Computed values

a (11-20)-oriented hexagonal MoW2N3 surface in P-6m2 (t_film = 8.5 Å) was studied in DFT-PBEsol, where its E_surf equals 2.13 J m-2. a (001)-oriented cubic CuZr4Se4S4 surface in F-43m (t_film = 15.6 Å) was studied in DFT (LDA), where its electronic DOS in a window of about ±0.2 eV centered on the Fermi energy equals 0.255 states/eV per atom. tetragonal Sc4La2Ge3O2 in I4/mmm was studied in DFT-PBEsol, where its cell volume per atom equals 19.6 Å³ per atom. Within DFT-PBEsol, Sc4Cu4Al4In3Sn in Immm is found to have an electronic DOS in a window of about ±0.4 eV centered on the Fermi energy of 0.492 states/eV per atom, a Voigt–Reuss–Hill shear modulus of 56.21 GPa, an E_Hill of 140.1 GPa, a highest Γ-point phonon frequency of the simulation cell of 333.1 cm-1, a mixing enthalpy with respect to Pmmm ScCuAlSn and Pmmm ScCuAlIn of -3.264 meV/atom and a Poisson's ratio from the Hill-averaged bulk and shear moduli of 0.246. Neutral oxygen in an interstitial position (O_i) in monoclinic TiZr2NaF11 in C2/m (simulation box of 30 atoms) was studied in SOGGA, where its total spin magnetic moment of the cell equals 1.999 Bohr magnetons and its maximum local spin moment equals 0.955 Bohr magnetons. Within DFT (r2SCAN), a neutral vacant nickel site (VNi) (site 3 of 5) in tetragonal GaNi14W in P4/mmm (simulation box of 32 atoms) is found to have a mean outward relaxation of the nearest neighbours around the defect of -0.018 Å and a maximum host-atom displacement of 0.028 Å. Within mBJ, orthorhombic Al6RuFe in Pmn21 is found to have a median of the energy distribution of optical transitions of 2.737 eV. Within r2SCAN+rVV10, the (010) surface of W4Ni3 in Cm (4.0 Å film) (remark: doubtful: the cell's symmetry or starting geometry may have kept it from a lower structure) is found to have a work function Φ of 4.48 eV. Within hybrid DFT (HSE06), a (100)-oriented tetragonal SnPb4SSe4 surface in I4/m (t_film = 4.8 Å) is found to have an electron affinity χ of 3.87 eV. Within HSE03, a (010)-oriented monoclinic TlSrO2Br surface in P21/m (t_film = 8.7 Å) is found to have an ionization potential (IP) of 6.30 eV. Within DFT-PBEsol, a (100)-oriented tetragonal GaSrN surface in P4/nmm (t_film = 5.7 Å) is found to have an ionization potential (IP) of 3.51 eV. a (100)-oriented monoclinic AlZnNi4 surface in C2/m (t_film = 7.6 Å) was studied in HISS, where its electronic DOS in a window of about ±0.2 eV centered on the Fermi energy equals 0.514 states/eV per atom. A neutral He interstitial in GeO2 in I-42d (24-atom cell) was studied in HSE06@PBE, where its calculated maximum gap around the Fermi energy equals 5.819 eV and its calculated E_gap (HOMO-LUMO) equals 5.819 eV. When undoped GeO2 (rutile, P42/mnm) is measured, the band gap is 4.68 eV (10 K, optical absorption). Within DFT (r2SCAN), a (110)-oriented tetragonal Ni3Co2Fe3 surface in P4mm (t_film = 5.2 Å) is found to have a work function Φ of 4.48 eV. FeB-type TiSi was studied in DFT-PBEsol, where its formation energy from the elements equals -0.86 eV atom⁻¹. Experiment gives it a formation enthalpy of -143 kJ/mol (mass spectrometry). Within HSEsol, tetragonal ZnO in I4/m is found to have a calculated lowest direct bandgap of 2.674 eV. Experiment gives ZnO (P63mc) a band gap of 3.37 eV (300 K).